Simulation summary

When ordered Ta0.25Nb0.75N (Imm2) is calculated with SevenNet-0 (machine-learned potential), the ΔH_f is -1.0 eV atom⁻¹.
When CaCO (I4mm) is calculated with DFT (PBE) (remark: doubtful: it includes the strain energy of another functional's geometry), the ΔH_f is -0.7 eV atom⁻¹.
When SnHfO3 (R-3) is calculated with DFT-LDA (remark: doubtful: it includes the strain energy of another functional's geometry), the ΔH_f is -2.9 eV atom⁻¹.
We ran DFT (PBEsol) on carbon dioxide (CO2) (P6222) and found that its ΔH_f is -0.7 eV atom⁻¹.
In experiments on BiSI (Pnma), the formation enthalpy is -121.2 kJ/mol, or -0.4187 eV/atom (powder, 298 K, EMF with an ionic-liquid electrolyte). When demicheleite-(I) (bismuth sulfoiodide) is calculated with DFT (PBEsol), the ΔH_f is -0.5 eV atom⁻¹.
We ran rev-vdW-DF2 on SnSb2Se2Te2 (R3m) and found that its ΔH_f is -0.3 eV atom⁻¹.
We ran MACE-MPA-0+D3(BJ) (machine-learned potential) on Pb4HfZrSn2O12 (Amm2) and found that its ΔH_f is -2.2 eV atom⁻¹.
We ran rev-vdW-DF2 on a 2D slab of ZrSnS4 (C2/m) (1L) and found that its ΔH_f is -1.0 eV atom⁻¹.
We ran DFT (PBEsol) on HfZrO2STe (P21) (remark: doubtful: it includes the strain energy of another functional's geometry) and found that its ΔH_f is -2.3 eV atom⁻¹.
We ran PBE+D3(BJ) on SnCuO2 (P4mm) and found that its ΔH_f is -0.8 eV atom⁻¹.
We ran rSCAN on H2YGaO4 (Pm) (remark: doubtful: it includes the strain energy of another functional's geometry) and found that its ΔH_f is -2.2 eV atom⁻¹.
When Co8Si2VGe (Pm) is calculated with DFT (PBEsol), the ΔH_f is -0.4 eV atom⁻¹.
We ran MACE-MPA-0 (machine-learned potential) on Y3InAl4O12 (R3) and found that its ΔH_f is -3.0 eV atom⁻¹.
When Rb2Sn2O3 (R-3m) is calculated with DFT (PBE) (remark: doubtful: it includes the strain energy of another functional's geometry), the ΔH_f is -1.4 eV atom⁻¹.
We ran DFT-LDA on HfZrAs2Br2 (P2/m) (remark: doubtful: it includes the strain energy of another functional's geometry) and found that its ΔH_f is -1.0 eV atom⁻¹.
We ran DFT (PBE) on BaSrCuWO6 (I-4) and found that its ΔH_f is -2.2 eV atom⁻¹.
When In2CS (R3m) is calculated with DFT (PBE) (remark: doubtful: it includes the strain energy of another functional's geometry), the ΔH_f is 0.2 eV atom⁻¹.
When Al5InN6 (C2/m) is calculated with DFT (PBE) (remark: doubtful: it includes the strain energy of another functional's geometry), the ΔH_f is -0.9 eV atom⁻¹.
When ordered Si2.5Ge1.5C (Cm) is calculated with MACE-MPA-0 (machine-learned potential), the ΔH_f is 0.2 eV atom⁻¹.
We ran DFT-LDA on TiNbCN (I-4m2) and found that its ΔH_f is -1.3 eV atom⁻¹.
We ran MACE-MPA-0 (machine-learned potential) on NaCu3TiSe4 (P-43m) and found that its ΔH_f is -0.7 eV atom⁻¹.
When Hf3S4Se2 (Cm) is calculated with PBE+D3(BJ), the ΔH_f is -1.6 eV atom⁻¹.
When CsKNaScF6 (Pmmm) is calculated with PET-MAD-S 1.6 (machine-learned potential), the ΔH_f is -3.6 eV atom⁻¹.
When ZnGe2SiTe2 (R3m) is calculated with PET-OMat-S (machine-learned potential) (remark: doubtful: it includes the strain energy of another functional's geometry), the ΔH_f is 0.0 eV atom⁻¹.